DFT results

## As1 Ca1 Pd1 (P$\bar{6}$m2, #187)
r2SCAN results
cell volume per atom: 21.2 Å3/atom

## Ge2 Pb1 Se3 (Ama2, #40)
r²SCAN+rVV10 results
cell volume per atom: 25.3 Å3/atom

## Cd1 Cs2 Sn4 (Imm2, #44)
r²SCAN+rVV10 results
cell volume per atom: 46.7 Å3/atom

## LiSnBr3 (R3c)
r²SCAN+rVV10 results
cell volume per atom: 28.7 Å3/atom

## fluorite-type platinum dialuminide (Fm$\bar{3}$m, #225)
r2SCAN results
cell volume per atom: 17.2 Å3/atom
measured: volume = 17.20 Å³/atom (diffraction)

## Na1 O3 Rb1 Sn2 (R32, #155)
HSE06 results
cell volume per atom: 21.3 Å3/atom

## Co1 Ni3 O4 (Cmmm, #65)
r²SCAN+U results
cell volume per atom: 9.3 Å3/atom

## Ca2 H6 Ni1 (I4/mmm, #139)
r2SCAN results
cell volume per atom: 9.1 Å3/atom

## KIO3 (Pna21)
r2SCAN results
cell volume per atom: 17.9 Å3/atom
measured: KIO3 (P1): volume = 17.78 Å³/atom (diffraction)

## ordered LiGa$_{0.5}$Al$_{0.5}$O$_2$ (Pc, #7)
r²SCAN+rVV10 results
cell volume per atom: 10.3 Å3/atom

## Br1 Ca2 H2 (P$\bar{3}$m1, #164)
r²SCAN+rVV10 results
cell volume per atom: 18.2 Å3/atom

## NaCl-type calcium selenide
r²SCAN+rVV10 results
cell volume per atom: 25.7 Å3/atom